DFT results

* B1 PbTe: r²SCAN+rVV10 (remark: doubtful: it includes the strain energy of another functional's geometry) formation energy -0.50 eV per atom [observed: formation enthalpy = -70.6 kJ/mol (at 298 K)]
* TaTiCN (P4/mmm), Hf_Ti defect, site fraction 1/8: DFT-PBEsol (remark: doubtful: it includes the strain energy of another functional's geometry) substitution energy 0.19 eV
* 3R-NbS2, sheet, 1-layer: r²SCAN+rVV10 work function 6.23 eV
* Ti2Te2P (R-3m): PET-MAD-S 1.6 (machine-learned potential) (remark: doubtful: it includes the strain energy of another functional's geometry) formation energy -1.02 eV per atom
* Ta2NbC3 (100) (C2/m), 6.7 Å thin film: DFT-PBEsol computed band gap 0.00 eV
* W2Nb2SeS3Te4 (P3m1): PET-OMat-S (machine-learned potential) (remark: doubtful: it includes the strain energy of another functional's geometry) formation energy -0.51 eV per atom
* HfZr5Au2Ag (Fmm2): DFT-r2SCAN formation energy -0.35 eV per atom
* half-Heusler TiPtGe (F-43m), (110) surface, 6.2 Å film: DFT-PBE computed band gap 0.00 eV
* LaBi3 (Pm-3m): DFT (LDA) highest zone-centre vibration of the computed cell 100.6 cm⁻¹
* GaAlO3 (Cm), V_Ga⁰ defect (6-fold site), 30 atoms per supercell: DFT (LDA) net spin moment of the cell 3 μB, largest spin moment on one atom 0.292 μB
* ZrMoS4 (P-6m2), S_Mo⁰ defect, 24 atoms per supercell: rev-vdW-DF2 (remark: doubtful: the average over energy may be far from the value at the Fermi level itself, and can even change the other way) density of states within about 0.4 eV of the Fermi level 0.362 states/eV per atom
* TaW2Si6 (C2/m), V_Si⁰ defect (next to 5 Si, 3 Ta and 2 W), 27 atoms per supercell: r²SCAN+SOC density of states within about 0.4 eV of the Fermi level 0.313 states/eV per atom